Calculated properties

SevenNet-0 (machine-learned potential) predicts that monoclinic Mg3Cd4HgSe8 (space group Pm, no. 6) has a G_VRH of 14.26 GPa, a polycrystalline Young's modulus (Hill) of 38.62 GPa, a Voigt-Reuss-Hill Poisson ratio ν_VRH of 0.355, a polycrystalline P-wave velocity of 3.608 km/s, a transverse acoustic velocity v_T in polycrystalline form of 1.713 km/s and a θ_D from the mean sound velocity of 186.9 K. PET-OMat-S (machine-learned potential) predicts that orthorhombic RbLaSi4 (space group Pmmm, no. 47) has a bulk modulus B of 32 GPa. MACE-MPA-0 (machine-learned potential) predicts that hexagonal aluminum phosphide (AlP) (space group P63mc, no. 186) (lattice fixed to that of AlAs) (remark: without LO-TO splitting) has a maximum zone-center phonon frequency (no LO-TO splitting) of 344 cm⁻¹. DFT (r2SCAN) predicts that monoclinic YScIn2N4 (space group Pm, no. 6) ((001) in-plane biaxial strain of -1.5%) has a hole conductivity effective mass (directional harmonic mean) of 0.613 m_0, a ΔE vs. the undeformed cell of 8.074 meV per atom and a mean biaxial stress (tension positive) of -6.568 GPa. rev-vdW-DF2 predicts that tetragonal Sn2MgSe3 (space group P4/nmm, no. 129) has a mass density of 4.926 g cm⁻³, a mean distance to the closest neighbouring atom of 2.785 Å, a unit-cell parameter a of 5.177 Å, a c-axis length of 12.54 Å and a mean distance between the selenium site and the 4 closest atoms of 2.789 Å. DFT (LDA) gives orthorhombic Mo3Ni2Al4 (space group C222, no. 21) a volume per atom of 13.7 Å^3/atom. DFT (r2SCAN) gives trigonal Mn2BiBr (space group P3m1, no. 156) (lattice fixed to that of Mn2BiCl) a net spin moment of 0.00 μB per atom. DFT-PBE gives LuSc2N3 (space group Immm) a bulk modulus B of 188 GPa. DFT-PBEsol predicts that rhombohedral ordered CdS0.6Se0.4 (space group R3m, no. 160) ((0001) in-plane biaxial strain of -1%) has a lowest zone-center optical phonon frequency (negative if imaginary) of 24.36 cm⁻¹. PET-MAD-S 1.6 (machine-learned potential) predicts that w-boron nitride has a volume per atom of 5.9 Å^3/atom. In the lab, BN (F-43m) shows a volume of 5.91 Å³/atom (diffraction). HSE06@PBE gives monoclinic potassium dichloroargentate (KAgCl2) (space group Cm, no. 8) a calculated band gap of 3.54 eV. RPBE gives trigonal Ga4Al2P3As3 (space group P3m1, no. 156) a conduction-band effective mass of 0.16 m_0. PW91 predicts that half-Heusler YNiBi has a G_VRH of 48.67 GPa, a polycrystalline Young's modulus (Hill) of 121.6 GPa, an elastic constant C11 of 163.0 GPa, an elastic constant C12 of 39.88 GPa and an elastic constant C44 of 41.56 GPa. B3LYP predicts that Al2PAs (space group P3m1) (on the lattice of Ga2PAs) has a calculated band gap of 3.09 eV. rev-vdW-DF2 predicts that rhombohedral ordered In0.5Ga0.5O (space group R3m, no. 160) has a volume per atom of 16.3 Å^3/atom. MACE-MPA-0 (machine-learned potential) predicts that VMo2Si6 (space group Fmmm) (+3% biaxial strain in the (100) plane) has a volume per atom of 14.0 Å^3/atom. DFT (LDA) predicts that SrTaNb2O6 (space group Amm2) has a volume per atom of 12.3 Å^3/atom. DFT (r2SCAN) predicts that monoclinic ordered Sn0.5Si2.5C (space group Cm, no. 8) ((001) in-plane biaxial strain of +3%) has a unit-cell parameter a of 12.41 Å, a b of 3.662 Å, a c-axis length of 6.107 Å, a mass density of 3.453 g cm⁻³, a mean distance to the closest neighbouring atom of 2.067 Å and a min. Si–1NN distance of 1.929 Å. DFT-PBEsol gives monoclinic ZrNiGe2Si2 (space group C2, no. 5) (lattice fixed to that of TiNiGe2Si2) a calculated band gap of 0.00 eV. SevenNet-l3i5 (machine-learned potential) gives Rh3Cu3Sn2 (space group R-3m) a heat of formation of -0.16 eV atom⁻¹. PBE+D3(BJ) predicts that rhombohedral ordered AlSb0.8As0.2 (space group R3m, no. 160) has a volume per atom of 27.9 Å^3/atom. PET-OMAD-S (machine-learned potential) predicts that trigonal Cd2HgS3 (space group P3m1, no. 156) ((0001) in-plane biaxial strain of -1%) has a volume per atom of 24.7 Å^3/atom. PET-OMAD-S (machine-learned potential) gives orthorhombic Pb3Sn3STe5 (space group Pmmm, no. 47) a volume per atom of 31.1 Å^3/atom. LAK gives monoclinic Ca3Ti2SnO9 (space group Pm, no. 6) (lattice fixed to that of Pb3Ti2SnO9) a conduction-band effective mass of 0.93 m_0. DFT (r2SCAN) gives trigonal In2ScAlO4 (space group P-3m1, no. 164) (remark: doubtful) an elastic constant C44 of 47.14 GPa, a Voigt-Reuss-Hill Poisson ratio ν_VRH of 0.276, a polycrystalline P-wave velocity of 6.384 km/s, a transverse acoustic velocity v_T in polycrystalline form of 3.550 km/s and a θ_D from the mean sound velocity of 500.4 K. WC predicts that moissanite-6H (silicon carbide) ((0001) in-plane biaxial strain of +3%) has a conduction-band effective mass of 0.40 m_0. Measurements on unstrained SiC (6H, P63mc) find an electron mass of 0.61 m_e. PET-OMat-S (machine-learned potential) gives tetragonal Ti2TaNbRu4 (space group P4/mmm, no. 123) (remark: without LO-TO splitting) a maximum zone-center phonon frequency (no LO-TO splitting) of 259 cm⁻¹. DFT (r2SCAN) predicts that wurtzite cadmium telluride (from an initial WZ structure) has a volume per atom of 35.3 Å^3/atom. When CdTe (F-43m) is measured, the volume is 34.01 Å³/atom (diffraction). SevenNet-0 (machine-learned potential) gives tetragonal TaMoCo6 (space group P4/mmm, no. 123) a heat of formation of -0.14 eV atom⁻¹. DFT (LDA) gives hexagonal B2NAs (space group P-6m2, no. 187) a volume per atom of 12.7 Å^3/atom. GFN1-xTB (tight binding) gives trigonal ordered Ge0.25Si0.75 (space group P3m1, no. 156) a volume per atom of 22.6 Å^3/atom. GFN1-xTB (tight binding) predicts that rock-salt GeC (space group Fm-3m) (+3% biaxial strain in the (001) plane) has a calculated band gap of 0.00 eV.